Simulation summary

| Compound | Symmetry | System | observed | Theory | Remark | Cell volume per atom [Å³/atom] |
|---|---|---|---|---|---|---|
| Pt3Ag7 | C2/m | -0.75% biaxial strain in the (001) plane | - | EAM (force field) | - | 15.7 |
| Co-Pt-Cu compound Co3PtCu2 | Amm2 | - | - | MACE-MPA-0 (machine-learned potential) | - | 12.2 |
| Si5C2Sn3 | Cm | at 10 GPa | - | MACE-MPA-0 (machine-learned potential) | - | 17.0 |
| tetragonal rutile SnO2 | - | - | volume 11.92 Å³/atom (diffraction) | DFT-PBEsol | - | 12.2 |
| B5N4As | Imm2 | - | - | PET-MAD-S 1.6 (machine-learned potential) | - | 7.1 |
| V-Ni-Cu compound VNi5Cu2 | I4/mmm | -1.2% biaxial strain in the (001) plane | - | DFT-PBEsol | - | 10.7 |
| Ga2SeS | Cm | -2% uniaxial strain along [100] | - | HSE06+D3 | - | 25.0 |
| Ir-Cu compound IrCu | I4_1/amd | - | - | DFT (LDA) | - | 12.6 |
| EuAgTeF | P4/nmm | - | - | DFT-PBEsol | - | 21.1 |
| EuNiSn3 | I4mm | - | - | PET-OMat-S (machine-learned potential) | - | 24.4 |
| CaNiOS | Cmc21 | - | - | DFT-r2SCAN | - | 15.7 |
| InSb2Se4 | Cm | R3m order | - | r²SCAN+D3(BJ) | - | 26.3 |
| Ta-Co-Ir-Al compound TaCoIrAl5 | Pmm2 | - | - | r²SCAN+rVV10 | - | 14.2 |
| LaYAsSb | R3m | - | - | r²SCAN+D3(BJ) | - | 29.3 |
| manganese rhodium tungsten oxide (MnRh2WO8) | P2/m | - | - | DFT-PBEsol | doubtful: it relaxed to a cell whose proportions differ from the given one's by over 8% | 10.3 |
| Nb-Mo-Ru compound Nb3MoRu2 | P4/mmm | +2% biaxial strain in the (001) plane | - | MACE-MPA-0 (machine-learned potential) | - | 16.8 |
| cadmium aluminum selenide (Cd3Al2Se6) | R3 | - | - | DFT-HSE06 | - | 27.9 |
| Ti-Co-Al compound TiCo6Al6 | Immm | +1% biaxial strain in the (001) plane | - | EAM (force field) | doubtful: it relaxed to a cell whose proportions differ from the given one's by over 8% | 14.8 |
| titanium nickel germanide (TiNi3Ge2) | P6_3/mmc | -1.6% uniaxial strain along [0001] | - | DFT-r2SCAN | - | 12.5 |
| YSc4N5 | R-3m | - | - | DFT-PBEsol | - | 11.8 |
| Mg-Y-Cu compound MgY2Cu2 | P4/mbm | - | volume 21.76 Å³/atom (diffraction) | r²SCAN+D3(BJ) | - | 21.1 |
| Ti2TaW6 | C2/m | - | - | DFT-HSE06 | - | 16.0 |
| Fe-Ni-Al compound FeNiAl2 | P4/mmm | - | - | DFT-PBEsol | - | 11.5 |
| Cd3Zn5S6Te2 | P3m1 | +1.6% biaxial strain in the (0001) plane | - | Stillinger-Weber (force field) | - | 24.3 |
| Ta-Ti-Cu compound Ta2Ti2Cu3 | P3m1 | - | - | DFT-PBEsol | - | 14.4 |
| WSi3C4 | R3m | - | - | SevenNet-l3i5 (machine-learned potential) | - | 11.2 |
| Co2Rh3Pt2 | C2/m | - | - | DFT-r2SCAN | - | 13.6 |
| Ru-Fe-Co-Ga compound RuFeCoGa | F-43m | - | - | HISS | - | 12.7 |
| titanium iron nitride (Ti2FeN) | P6_3/mmc | - | - | DFT (LDA) | doubtful | 10.9 |
| Pd-Ag-Sn compound Pd2AgSn | P4/mmm | - | - | SCAN+rVV10 | - | 16.6 |
| Ti-Nb-Ga compound TiNb2Ga3 | Cmmm | - | - | r²SCAN+D3(BJ) | - | 15.7 |
| TiMn2Fe5 | I4/mmm | - | - | DFT (LDA) | doubtful | 10.4 |